DFT results

* rhombohedral Li₂TaNbO₆ (R3), 2 + 2 superlattice: GGA-PBE (remark: doubtful) conduction-band effective mass 1.26 m0
* InGaP2 (Pca21), 2 + 2 superlattice: GGA-PBE conduction-band effective mass 0.07 m0 [measured: InGaP2 (alloy, F-43m): electron mass 0.092 m_e (film, optically detected cyclotron resonance)]
* hexagonal KGeSb (P6₃mc): DFT-LDA (remark: doubtful: the gap is so narrow that the bands may be inverted) conduction-band effective mass 0.09 m0
* hexagonal WSeS (P6̄m2), 4 + 4 superlattice: revPBE conduction-band effective mass 0.58 m0